{"formula": "trigonal Mo₂RhS₂Se₄", "sg": "P3m1", "xc": "r²SCAN+rVV10", "volume per atom [Å³/atom]": 20}
{"formula": "cubic Nb₃Rh", "sg": "Pm-3n", "xc": "optPBE-vdW", "volume per atom [Å³/atom]": 17, "experiment": "volume = 16.73 Å³/atom (diffraction)"}
{"formula": "orthorhombic Sc₂S₂Te", "sg": "Immm", "case": "+4.5% equibiaxial strain in (100)", "xc": "PET-OMAD-S (machine-learned potential)", "volume per atom [Å³/atom]": 26}
{"formula": "tetragonal SnSi₂", "sg": "I-4m2", "case": "pressurized to 6 GPa", "xc": "DFT-LDA", "volume per atom [Å³/atom]": 23}
{"formula": "cubic TaNbMoRh", "sg": "F-43m", "xc": "WC", "volume per atom [Å³/atom]": 16}
{"formula": "monoclinic ordered NaHf₀.₅Zr₁.₅N₃", "sg": "Cm", "xc": "DFT (PBEsol)", "volume per atom [Å³/atom]": 13}
{"formula": "triclinic Cu₃AgSi₂Se₆", "sg": "P1", "xc": "r2SCAN meta-GGA", "volume per atom [Å³/atom]": 22}
{"formula": "tetragonal MgZrGa₂", "sg": "P4/mmm", "xc": "r2SCAN meta-GGA", "volume per atom [Å³/atom]": 18}